Simulation summary

InTe in Fmm2; HSE12; calculated band gap: 1.24 eV; vs measured: InTe (tetragonal TlSe-type, I4/mcm): band gap 0.4 eV (77 K, scanning tunnelling spectroscopy)
BaZrSb2O8 in P-3m1; PBEsol0; calculated band gap: 5.28 eV
tetragonal WO$_{3}$ in P4/nmm, -1.2% biaxial strain in the (100) plane; GLLB-SC; calculated band gap: 2.18 eV; vs measured: unstrained WO3 (P21/c): band gap 2.75 eV (crystalline)
Mg$_{3}$O$_{2}$Se in Cc; PBE0; calculated band gap: 3.56 eV
Ta$_{2}$AlLuO$_{8}$ in P2/m, on the lattice of ScAlTa2O8; RS-DDH; calculated band gap: 4.47 eV
Ga$_{2}$CdGeO$_{6}$ in P$\bar{3}$m1, on the lattice of CdGa2SnO6; HSE06+D3(BJ); calculated band gap: 0.00 eV
TaGaO$_{4}$ in F$\bar{4}$3m; DFT-LDA; calculated band gap: 4.74 eV; vs measured: TaGaO4 (P2/c): band gap 4.61 eV (powder, diffuse reflectance)
BaCuGa3 in I4mm, on the lattice of BaCuSn3; hybrid DFT (HSE06); calculated band gap: 0.00 eV